DFT results

Q: What does revPBE give for CuSO4 [Pnma] (remark: it relaxed far from the starting structure)?
A: The high-frequency dielectric constant is 6.59.

Q: What does DFT (LDA) give for Sm4GaSbS9 [Aea2]?
A: The formation energy per atom is -1.63 eV/atom.

When NbCr2 (Fd-3m) is measured, the formation enthalpy is -5 kcal/mol (298 K).
Task: estimate the BEEF-vdW result for C15 NbCr2 [Fd-3m].
Answer: formation energy per atom -0.01 eV/atom

Experiment gives RhLaO3 (Pnma) a = 3.94 Å (perovskite, only a listed, on the paper's own axes).
Q: What does B3LYP give for perovskite RhLaO3?
A: The unit cell dimension a is 5.802 Å, the cell parameter along the b axis is 7.963 Å and the unit-cell parameter c is 5.573 Å.

Q: What does rev-vdW-DF2 give for PbFeO4B [Pnma]?
A: The formation energy per atom is -1.77 eV/atom.

Experimentally, CaWO4 (I41/a) has a shear modulus of 37 GPa, a Young's modulus of 96 GPa, a Poisson's ratio of 0.29, a C11 of 143 GPa (single crystal, 293 K), a C12 of 55.4 GPa (single crystal, 293 K) and a C13 of 56.2 GPa (at 300 K).
Q: What does PBE+U give for CaWO4 [I41/a]?
A: The shear modulus (isotropic average) is 31.8 GPa, the isotropic Young's modulus is 83.3 GPa, the Poisson's ratio of a randomly oriented polycrystal is 0.308, the elastic constant C11 is 130 GPa, the elastic constant C12 is 52.9 GPa and the elastic constant C13 is 43.5 GPa.

As measured, VAl3 (I4/mmm) has a formation enthalpy of -111 kJ/mol (at 298 K, by calorimetry).
Task: estimate the DFT (PBEsol) result for D022 VAl3 [I4/mmm].
Answer: formation energy per atom -0.28 eV/atom

Measurements on GaAgO2 (R-3m) find a bulk modulus of 169 GPa (3-layer polytype, powder, synchrotron XRD to 9.7 GPa).
Q: What does DFT (LDA) give for α-GaAgO2 [R-3m]?
A: The bulk modulus is 174 GPa.

Task: estimate the HSE06+D3 result for Ga3Ce3Ge2O10S3 [P-62c].
Answer: spin moment per Ce atom 0.94 μ_B

Q: What does r2SCAN0 give for Re2O7 [P2_12_12_1]?
A: The theoretical E_g is 5.41 eV.

Q: What does hybrid DFT (HSE06) give for MnHoO3 [P6_3cm]?
A: The shear modulus (isotropic average) is 82.6 GPa, the isotropic Young's modulus is 214 GPa, the Poisson's ratio of a randomly oriented polycrystal is 0.295, the elastic constant C11 is 241 GPa, the elastic constant C12 is 116 GPa and the elastic constant C13 is 133 GPa.

Task: estimate the RPA result for B2 AlSc (on the r2SCAN structure).
Answer: formation energy per atom -0.46 eV/atom